HSE12s+SOC gives ZnCoHf (space group Cmcm) a volume of 15.5 Å³/atom.

r2SCAN predicts that Ba2ScFeO6 (space group Fm-3m) (remark: not the ground state) has a volume of 12.8 Å³/atom.

r2SCAN predicts that ZnAlCu2Mg8 (space group P422) (-0.5% uniaxial strain along [001]) has a volume of 18.8 Å³/atom.

EAM (force field) predicts that Ni2CuPt (space group P4/mmm) has a volume of 11.6 Å³/atom.

mBEEF gives Ca4SeTe3 (space group Cmmm) a volume of 31.8 Å³/atom.

HSEsol predicts that Bi3Sn (space group Pmm2) has a volume of 31.2 Å³/atom.

r2SCAN+SOC predicts that Al4CuPdSc2 (space group Amm2) has a volume of 16.7 Å³/atom.

r2SCAN+SOC gives PtKRbF6 (space group P312) a volume of 20.3 Å³/atom.

PBEsol gives SrBeSbH (space group P3m1) a volume of 18.5 Å³/atom.

r2SCAN gives Zr2Te (space group P-3m1) a volume of 24.8 Å³/atom.

r2SCAN predicts that SnHfCd2O6 (space group R3) (-3% biaxial strain in the (0001) plane) has a volume of 12.2 Å³/atom.

PBEsol gives rutile titanium(IV) oxide a volume of 10.4 Å³/atom. In the lab, it shows a volume of 10.41 Å³/atom (diffraction).

PET-MAD-S 1.6 (machine-learned potential) gives NiMg2N2 (space group C2/m) a volume of 11.8 Å³/atom.

LDA gives Fe5W3 (space group P4/mmm) (at 4.5 GPa) a volume of 12.0 Å³/atom.

PBEsol predicts that GaCd2LiTe4 (space group I-42m) (at 3 GPa) has a volume of 29.5 Å³/atom.

r2SCAN gives ScYO3 (space group P21/m) a volume of 14.0 Å³/atom.